DFT results

According to HSE06+D3(BJ), C2I4O2Pt2 (C2/c, monoclinic) has a theoretical smallest direct gap of 2.688 eV.

According to HSE06@PBE, SnGe3Se3Te (Pm) (+1.12% shear strain between [010] and [100]) has a theoretical smallest direct gap of 1.033 eV.

As measured, Mo0.25W0.75S2 (alloy, P63/mmc) has an optical gap of 1.9 eV (1 layer, reflectance contrast at room temperature). At the hybrid DFT (HSE06) level, W3MoS8 (Imm2, orthorhombic) (at 4 GPa) shows a theoretical smallest direct gap of 2.068 eV.

According to r2SCAN+SOC, CBrN (P4/nmm, tetragonal) (at 0.5 GPa) has a theoretical smallest direct gap of 5.704 eV.

Experiment gives Al2SiO5 (P-1) a band gap of 9.4 eV (kyanite, 300 K, normal-incidence specular reflectance). According to mBJ, kyanite (Al2SiO5) (P-1) has a theoretical smallest direct gap of 7.747 eV.

At the GW (G0W0 from HSE06) level, LiBiSi2O6 (R3, rhombohedral) shows a theoretical smallest direct gap of 5.588 eV.

At the hybrid DFT (HSE06) level, HfZrMo4O16 (C2/m, monoclinic) (ε_[100] = +1%, uniaxial) shows a theoretical smallest direct gap of 4.276 eV.

When AgCd2GaS4 (Pmn21) is measured, the band gap is 2.28 eV (single crystal, 297 K, optical absorption edge). According to hybrid DFT (HSE06), AgCd2GaS4 (I-42m, tetragonal) has a theoretical smallest direct gap of 2.117 eV and a hole mass (harmonic mean over directions) of 0.588 m_e.

According to DFT (r2SCAN), Cs3KRb2O6 (Imm2, orthorhombic) (-1.2% isotropic strain within the (001) plane) has a theoretical smallest direct gap of 2.341 eV.

According to DFT (PBEsol), ZnAlInS2Te2 (C2, monoclinic) has a theoretical smallest direct gap of 0.941 eV.

At the B1WC level, Cd3CaO4 (Cmmm) (+1% biaxial strain in the (001) plane) shows a theoretical smallest direct gap of 1.346 eV.

At the HLE16 level, Ca2Al2S5 (P-3m1, trigonal) shows a theoretical smallest direct gap of 2.304 eV.

At the MN15 level, Te2SeSO8 (Cm, monoclinic) (ε_[010] = +0.5%, uniaxial) shows a theoretical smallest direct gap of 6.195 eV.

At the hybrid DFT (HSE06) level, Cd4GeSiO8 (P2/m, monoclinic) (+0.8% isotropic strain within the (010) plane) shows a theoretical smallest direct gap of 2.313 eV.

At the HSE06+D3 level, AsF3 (Ama2) shows a theoretical smallest direct gap of 7.125 eV and a median energy of the optical transitions of 11.71 eV.

According to HISS, carbon ditelluride (Pa-3, cubic) (at 2 GPa) has a theoretical smallest direct gap of 1.549 eV.

According to GAM, K5PdAgO2 (P4/mmm, tetragonal) (ε_[001] = -1%, uniaxial) has a theoretical smallest direct gap of 0.237 eV.

According to DFT (LDA), SnGeSc4Te8 (R3m, rhombohedral) has a theoretical smallest direct gap of 0.729 eV.

At the DFT (LDA) level, InAlAs2 (P3m1, trigonal) (at the lattice parameters of GaAlAs2) shows a theoretical smallest direct gap of 0.679 eV.

According to hybrid DFT (HSE06), CaAlBSnO6 (R3, rhombohedral) has a theoretical smallest direct gap of 4.737 eV.

At the DFT (LDA) level, C6H8B2Te4 (P-1, triclinic) (at 2 GPa) shows a theoretical smallest direct gap of 1.183 eV.

At the HSE12+SOC level, Sn3Ge2Si7 (P3m1, trigonal) shows a theoretical smallest direct gap of 0.834 eV.

At the evGW@r2SCAN level, InAlO3 (R3c, rhombohedral) shows a theoretical smallest direct gap of 4.928 eV.

At the hybrid DFT (HSE06) level, Cd3Zn2STe4 (Cm) shows a theoretical smallest direct gap of 1.578 eV and a hole mass (harmonic mean over directions) of 0.260 m_e.

According to DFT (PBEsol), Sn2SiGeO8 (Pmma, orthorhombic) has a theoretical smallest direct gap of 1.489 eV.

At the evGW@r2SCAN level, Ge3Si3N8 (R3) (-1.5% uniaxial strain along [0001]) shows a theoretical smallest direct gap of 5.671 eV.

According to HSE06+D3, InSiTe3 (P-31m, trigonal) (under biaxial strain of +1% in the (0001) plane, other dimensions fixed) has a theoretical smallest direct gap of 1.325 eV, an energy relative to the unstrained cell of 1.935 meV/atom and a mean in-plane stress, positive in tension of 0.973 GPa.

At the r2SCAN+D3(BJ) level, tellurium(IV) chloride (I41/amd, tetragonal) shows a theoretical smallest direct gap of 3.273 eV.

According to hybrid DFT (HSE06), La3AsS3 (P21/m, monoclinic) (ε_[001] = -0.8%, uniaxial) has a theoretical smallest direct gap of 0.786 eV, an energy relative to the unstrained cell of 0.447 meV/atom and a uniaxial stress, positive in tension of -0.621 GPa.

According to rev-vdW-DF2, Hf4ZrTiS2Se10 (P1, triclinic) (+1% isotropic strain within the (001) plane) (remark: doubtful: the cells may differ in a second way, such as a distortion that only some of them made, so their differences needn't come from the stated change) has a theoretical smallest direct gap of 0.320 eV.

When unstrained Mg3N2 (anti-bixbyite, Ia-3) is measured, the band gap is 2.8 eV. At the TM level, anti-La2O3-type trimagnesium dinitride (under biaxial strain of +3% in the (11-20) plane, other dimensions fixed) shows a theoretical smallest direct gap of 1.375 eV.

According to DFT (r2SCAN), RbKBrI (P4/mmm) (+1.6% biaxial strain in the (110) plane) has a theoretical smallest direct gap of 4.620 eV.